Formula	Symmetry	System	Functional	Result	measured
ordered Sn$_{0.625}$Ge$_{0.375}$O	P4mm	P4mm order with 33% unlike pairs	rVV10	density ρ 5.621 g/cm3; average nearest-neighbor distance ⟨d$_{NN}$⟩ 2.191 angstrom; lattice parameter a 3.806 angstrom; cell length c 19.15 angstrom	-
CoGe2TeO6	Fm-3m	-	PBE	density ρ 5.773 g/cm3; lattice parameter a 7.896 angstrom; mean bond length between the Ge site and its 12 nearest neighbours 2.792 angstrom	-
K$_{3}$TaV$_{2}$O$_{9}$	P4/mmm	-	r2SCAN	density ρ 5.187 g/cm3; average nearest-neighbor distance ⟨d$_{NN}$⟩ 2.069 angstrom; lattice parameter a 3.885 angstrom; cell length c 11.54 angstrom; mean bond length between the V site and its 6 nearest neighbours 1.920 angstrom	-
LaYGa2O6	R32	-	PBEsol	density ρ 6.783 g/cm3; average nearest-neighbor distance ⟨d$_{NN}$⟩ 2.035 angstrom; lattice parameter a 5.478 angstrom; cell length c 13.09 angstrom; mean bond length between the Ga site and its 6 nearest neighbours 1.973 angstrom	-
Ga$_{4}$N$_{3}$Bi	P-4m2	-	PBE	density ρ 6.829 g/cm3; average nearest-neighbor distance ⟨d$_{NN}$⟩ 2.130 angstrom; lattice parameter a 3.223 angstrom; cell length c 12.40 angstrom; mean bond length between the N site and its 4 nearest neighbours 1.981 angstrom	-
ordered GeS$_{0.5}$Te$_{0.5}$	P4/mmm	-	PBE	density ρ 5.284 g/cm3; average nearest-neighbor distance ⟨d$_{NN}$⟩ 2.883 angstrom; lattice parameter a 4.077 angstrom; cell length c 5.766 angstrom; mean bond length between the Ge site and its 6 nearest neighbours 2.883 angstrom	-
B2 RuAl	Pm-3m	-	LDA	density ρ 8.214 g/cm3; average nearest-neighbor distance ⟨d$_{NN}$⟩ 2.562 angstrom; lattice parameter a 2.958 angstrom; mean bond length between the Ru site and its 8 nearest neighbours 2.562 angstrom	density = 7.95 g/cm³ (B2), a = 2.992 Å (quoted from Fleischer et al.)
GeSiN$_{2}$O	P1	P1 order with 62% unlike pairs	PBE	density ρ 3.640 g/cm3; average nearest-neighbor distance ⟨d$_{NN}$⟩ 1.708 angstrom; lattice parameter a 5.385 angstrom; lattice constant b 5.671 angstrom; cell length c 6.845 angstrom	-